At the DFT (r2SCAN) level, Pb3ZrTi2O9 (No. 99) (-1.2% equibiaxial strain in (100)) shows a calculated band gap of 2.17 eV.

At the DFT (PBEsol) level, C15 ThRu2 (-1% equibiaxial strain in (001)) shows a calculated band gap of 0.00 eV. Experiment gives unstrained ThRu2 (Fd-3m) a band gap of 0 eV (a metal, no gap).

At the rVV10 level, Mo4S2Se3Te3 (No. 156) shows a calculated band gap of 0.00 eV.

At the DFT (PBE) level, ordered Ge0.25Si0.75O2 (No. 115) shows a calculated band gap of 4.86 eV.

At the DFT (r2SCAN) level, HfZr3O8 (P-4m2) shows a calculated band gap of 4.64 eV.

According to TASK, Ga4PAs3 (P3m1) (at 4.5 GPa) has a calculated band gap of 1.70 eV. When Ga4PAs3 (alloy, F-43m) is measured, the band gap is 1.72 eV (film, photoluminescence).

According to DFT (PBE), PtCoNiSi6 (No. 156) (at a pressure of 4.5 GPa) has a calculated band gap of 0.00 eV.

At the DFT (PBE) level, LaAlO3 (No. 140) (+3% equibiaxial strain in (001)) shows a calculated band gap of 3.83 eV. In the lab, unstrained LaAlO3 (amorphous) shows a band gap of 5.6 eV.

According to DFT (PBE), Cs3RbF4 (Cmmm) (-0.75% uniaxial strain along [100]) has a calculated band gap of 5.24 eV.

According to HSE06@PBE, CsAlO2 (Fd-3m) has a calculated band gap of 6.22 eV.

At the rVV10 level, CaPd2P2 (No. 139) shows a calculated band gap of 0.00 eV. Experiment gives it a band gap of 0 eV (ThCr2Si2 type, a metal, no gap).

At the PBE0@PBE level, ZnSiN2 (No. 156) (strained +0.75% in shear between [11-20] and [1-100]) shows a calculated band gap of 2.72 eV.

At the PW91 level, zinc-blende SiC (at a pressure of 10 GPa) shows a calculated band gap of 1.37 eV. As measured, SiC (β (cubic, 3C), F-43m) at ambient pressure has a band gap of 2.3 eV.

According to PBE0, TiSiO4 (No. 30) (-3% equibiaxial strain in (001)) has a calculated band gap of 4.97 eV.

At the DFT (PBEsol) level, K3B2Nb3O12 (No. 157) (+2.4% equibiaxial strain in (0001)) shows a calculated band gap of 1.94 eV.

At the DFT (PBEsol) level, GeSn5 (No. 156) (uniaxially strained by -3% along [0001]) shows a calculated band gap of 0.00 eV.

At the DFT (r2SCAN) level, PtAuIn4 (No. 166) (+2.25% equibiaxial strain in (0001)) shows a calculated band gap of 0.00 eV.

According to HSE06@PBE, CsRbGe2I6 (P4/mmm) has a calculated band gap of 0.69 eV.

At the GLLB-SC level, MgZnO2 (Pm) shows a calculated band gap of 3.92 eV. Measurements on Mg0.5Zn0.5O (alloy) find a band gap of 4.5 eV (film, metastable solid solution).

At the mBJ level, CaSrHf2O6 (No. 123) (at a pressure of 2.5 GPa) shows a calculated band gap of 5.18 eV.

According to HSE06+D3(BJ), BeZnS2 (R3m) (+3% biaxial strain in the (0001) plane, other dimensions held) has a calculated band gap of 4.10 eV.

At the HSE06@PBE level, AlGaS3 (No. 12) shows a calculated band gap of 1.80 eV.

According to PW91, BaSrAl7Ge (P4mm) (+3% biaxial strain in the (001) plane, other dimensions held) has a calculated band gap of 0.00 eV.

At the DFT (PBEsol) level, NbMo2CrN4 (P2/m) shows a calculated band gap of 0.00 eV.

According to r2SCAN+D3(BJ), Ag4ClI3 (P3m1) (+2% uniaxial strain along [11-20]) has a calculated band gap of 1.49 eV.

According to WC, Ge2SbGaTe5 (No. 156) has a calculated band gap of 0.00 eV.

At the DFT-LDA level, Cs2TiCl6 (No. 225) shows a calculated band gap of 2.12 eV. Experimentally, Cs2TiCl6 (Fm-3m) has an optical gap of 2.54 eV (film, optical absorption onset).

At the GW (G0W0 from PBE) level, LiAsF6 (No. 148) shows a calculated band gap of 9.97 eV.

At the optB88-vdW level, W2MoVS8 (Pmm2) (-2% biaxial strain in the (010) plane) shows a calculated band gap of 0.00 eV.

According to DFT (PBEsol), TiNiCo2Si2 (No. 14) (strained +3.6% in shear between [100] and [010]) has a calculated band gap of 0.00 eV.

At the r2SCAN+D3(BJ)-ATM+SOC level, Ti3S5Se (No. 156) shows a calculated band gap of 0.00 eV.

According to rev-vdW-DF2, Ti3VC4 (No. 221) has a calculated band gap of 0.00 eV.